DFT results

(010)-oriented Rb₂LiAs surface [#63], 16.4 Å thick layer by r2SCAN meta-GGA => VBM depth below vacuum 2.48 eV
bridgmanite (MgSiO₃), Ti substitutional on Mg, 1-in-8 replacement by GGA-PBEsol => substitution energy E_sub 2.66 eV
(110)-oriented Cs₂KInCl₆ surface [#225], 11.5 Å thick layer by r2SCAN meta-GGA => E_vac − E_CBM 2.92 eV
CaNiRuGe₂ [#119] by HSE06 hybrid DFT (remark: doubtful: it includes the strain energy of another functional's geometry) => ΔEf -0.59 eV/atom
Sc₂MnTeO₈ [#65], Nb substitutional on Te, 1-in-4 replacement by r2SCAN+rVV10 => substitution energy E_sub -4.46 eV
Rb₄NiO₄ [#12] by r2SCAN+rVV10 => magnetic moment per atom 0.22 μB per atom
VNiSi [#156], Al substitutional on Si (next to 4 Ni and 6 V), 1-in-12 replacement by r2SCAN meta-GGA (remark: doubtful) => substitution energy E_sub 0.52 eV
Hf₂TiSnTe₂S₆ [#6] by r2SCAN+D3(BJ) => ρ_calc 5.491 g/cm^3, average nearest-neighbor distance ⟨dNN⟩ 2.549 Å, cell length a 8.900 Å, lattice constant b 3.627 Å, length of lattice vector c 9.101 Å, conventional unit cell angle β 91.59 degrees
Rh₂Zn [#139] by PET-OMAD-S (machine-learned potential) => bulk modulus 205 GPa
TaNb3Pt5 [Imm2] by PET-OMat-S (machine-learned potential) => cell volume per atom 16.6 Å³/atom
Ti₂CSn [#12] by r2SCAN meta-GGA => density of states within about 0.4 eV of the Fermi energy 0.607 states/eV per atom, G_Hill 70.87 GPa, Hill Young's modulus EH 181.6 GPa, ν_VRH 0.281, polycrystalline longitudinal elastic wave velocity vl 6.111 km/s, isotropic aggregate VS 3.372 km/s; vs measured: Ti2CSn (P63/mmc): shear modulus 83.9 GPa, Young's modulus 207.4 GPa, Poisson's ratio 0.24
MgZn₅S₅Se [#156], neutral S vacancy (site 3 of 5), 36-site supercell, all Δμ = 0 relative to the elemental phases by GGA-PBEsol => defect formation energy 3.89 eV
(001)-oriented Ca₂BiF surface [#14], 13.8 Å thick layer by HSE06 hybrid DFT => average nearest-neighbor distance ⟨dNN⟩ 2.495 Å, slab thickness between the outermost nuclei 12.20 Å, shortest interatomic distance d_min 2.146 Å
InGa3N2As2 [P3m1], (11-20) surface, 5.4 Å film by GGA-PBEsol => average nearest-neighbor distance ⟨dNN⟩ 2.129 Å, slab thickness between the outermost nuclei 4.864 Å, shortest interatomic distance d_min 1.851 Å
RuRh₅Al₆ [#71], Ge substitutional on Al (next to 6 Rh and 2 Ru), 1-in-12 replacement by rev-vdW-DF2 (remark: doubtful: it includes the strain energy of another functional's geometry) => substitution energy E_sub 1.83 eV
Nb2MoTe6 [C2/m] by GAM (remark: doubtful) => density of states within about 0.2 eV of the Fermi energy 0.350 states/eV per atom